Simulation summary

We ran r2SCAN on HgIn$_{15}$O$_{24}$ in P2/c and found that its cell volume per atom is 13.2 Å^3/atom. When the Cu$_3$AlSiSe$_5$(0 1 0) surface in Cc is calculated with r2SCAN, the IP is 4.85 eV. When Nb$_2$Pt$_3$ in I4/mmm is calculated with r2SCAN, the magnetization M is 0.00 μB/atom. We ran r2SCAN on NaZn$_2$Ta$_2$F$_{15}$ in P2/c and found that its density is 4.45 g/cm^3, its formation energy ΔE$_{cp}$ relative to the most competing phases is 42 meV per atom and its cohesion energy is 4.83 eV per atom. When In2P3N7 in P-421m is calculated with r2SCAN, the cell volume per atom is 10.8 Å^3/atom. We ran DD-RSH-CAM with spin-orbit coupling on Rb$_2$MgZn$_2$Si$_2$H$_{10}$ in C2/m and found that its calculated band gap is 4.04 eV. We ran r2SCAN+rVV10 on the Pb$_2$PdSn$_3$O$_{12}$(0 1 0) surface in Cmmm and found that its IP is 7.48 eV. We ran r2SCAN on the W$_3$Mo$_3$Al$_2$(10$\bar{1}$1) surface in R32 and found that its surface formation energy is 2.99 J/m². When MgInF$_3$ in Pm$\bar{3}$m is calculated with r2SCAN+rVV10, the heat of formation is -2.99 eV per atom. We ran r2SCAN+U on BiCuO2 in P21/m and found that its density is 7.40 g/cm^3 and its formation energy ΔE$_{cp}$ relative to the most competing phases is 89 meV per atom. When silver triflate in R$\bar{3}$ is calculated with r2SCAN+rVV10, the magnetization M is 0.00 μB/atom. When Cd2SbN3 in Cmc21 is calculated with the study of doping limits (r2SCAN+rVV10, against HSE06's band edges), the Fermi-level limit for hole doping, measured upward from the top of the valence band is 1.37 eV and the n-type doping limit below the CBM is -1.94 eV. In the lab, Pt2Al (Pmma) shows a formation enthalpy of -264 kJ/mol (quoted from the de Boer 1988 and Pretorius 1991 compilations). When Pt$_2$Al in Pnma is calculated with r2SCAN, the heat of formation is -0.90 eV per atom. As measured, SrZnO2 (Pnma) has a volume of 13.90 Å³/atom (diffraction). When SrZnO2 in P3121 is calculated with r2SCAN, the cell volume per atom is 15.2 Å^3/atom. When the chalcopyrite BeSiAs$_2$(1 1 0) surface (slab: large) is calculated with the study of adsorption in HSE06+D4 (starting from r2SCAN's structures), the CO adsorption energy (HSE06+D4) is -0.92 eV. In experiments on BiFeO3 (R3c), the volume is 12.40 Å³/atom (10 K, diffraction). When bismuth ferrite in Pcca is calculated with r2SCAN+U, the cell volume per atom is 14.3 Å^3/atom.